DFT results

| compound | space group | case | method | remark | volume [Å³ per atom] | observed |
|---|---|---|---|---|---|---|
| LiCa4B3N6 | #229 | - | SevenNet-0 (machine-learned potential) | - | 13.2 | volume 12.86 Å³/atom (diffraction) |
| TiV2Mo | Fm-3m | - | BEEF-vdW | - | 14.8 | - |
| SrTiSb | #139 | +0.5% biaxial strain in the (110) plane | DFT-PBEsol | - | 27.0 | - |
| Hg2Zn2SSe3 | #160 | - | MACE-MPA-0 (machine-learned potential) | - | 26.2 | - |
| Ge3Si | #160 | +1% biaxial strain in the (0001) plane | DFT-r2SCAN | - | 22.4 | - |
| MgCu2SiSe4 | #31 | -2.4% uniaxial strain along [010] | DFT-PBEsol | - | 21.4 | unstrained MgCu2SiSe4 (Pmn21): volume 21.98 Å³/atom (293 K, diffraction) |
| Ni2AuAg | #225 | - | DFT-HSE06 | doubtful | 14.2 | - |
| monoclinic Y2O3 | C2/m | - | DFT-HSE06 | - | 13.7 | Y2O3 (Ia-3): volume 14.89 Å³/atom (diffraction) |